Simulation summary

When Na2 O8 P2 V1 (space group P4bm) is calculated with PBE+U, the largest spin moment on one atom is 1.060 μB. We ran LDA on Cr1 N1 (space group I4/mmm) and found that its largest spin moment on one atom is 1.556 μB. Experiment gives Cr1 N1 (phase not stated) an ordered moment of 2.36 μB (for Cr, 4.2 K, low-temperature distorted phase, neutron diffraction). We ran PBEsol on hexagonal ErSi2 (ε_biax = -2% in the (0001) plane) and found that its largest spin moment on one atom is 2.395 μB and its mean in-plane stress, positive in tension is -4.717 GPa. When Li2CoCl4 (space group Cmmm) is calculated with HSE06 (remark: doubtful: the run may have ended in a false, metastable or unconverged electronic or spin state), the largest spin moment on one atom is 2.677 μB. In the lab, Li2CoCl4 (Cmmm) shows an ordered moment of 2.1 μB (for Co, 1.5 K, zero-field neutron powder diffraction). We ran rev-vdW-DF2 on MnNiP2S6 (space group C2) (+2.4% biaxial strain in the (001) plane, other dimensions held) and found that its largest spin moment on one atom is 4.123 μB, its energy relative to the unstrained cell is 9.879 meV/atom and its mean in-plane stress, positive in tension is 3.452 GPa. When FeMnO2 (space group C2/m) is calculated with LDA, the largest spin moment on one atom is 4.044 μB. When Ba3 Mg1 O6 V1 (space group C2/c) is calculated with r2SCAN, the largest spin moment on one atom is 0.960 μB. When Co1 Na5 O2 S1 (space group P4/mmm) (ε_biax = -1% in the (001) plane) is calculated with PBE, the largest spin moment on one atom is 1.759 μB, the energy relative to the unstrained cell is 0.947 meV/atom and the mean in-plane stress, positive in tension is -0.718 GPa. When F4 K1 Na1 Ni1 (space group Fmm2) is calculated with LDA, the largest spin moment on one atom is 1.523 μB. When Ba2Cu2VO5 (space group Cmmm) is calculated with PBE+U, the largest spin moment on one atom is 1.520 μB. We ran HSE06 on Cl2 I2 Mn1 Ni1 (space group Cm) and found that its largest spin moment on one atom is 4.538 μB. We ran PBEsol on Ag2 F4 Mn1 (space group Fmmm) and found that its largest spin moment on one atom is 4.316 μB. When F1 Mn1 O3 Se1 (space group P2_1/c) is calculated with PBE+U, the largest spin moment on one atom is 3.900 μB. We ran r2SCAN on Co1 F6 Mg1 Sr1 (space group P-31c) and found that its largest spin moment on one atom is 2.770 μB. We ran PBE+U on CsMnAs3O9 (space group R3) and found that its largest spin moment on one atom is 4.620 μB. When B4 Ca3 Co3 O12 (space group R3) is calculated with PBE+U, the largest spin moment on one atom is 2.700 μB.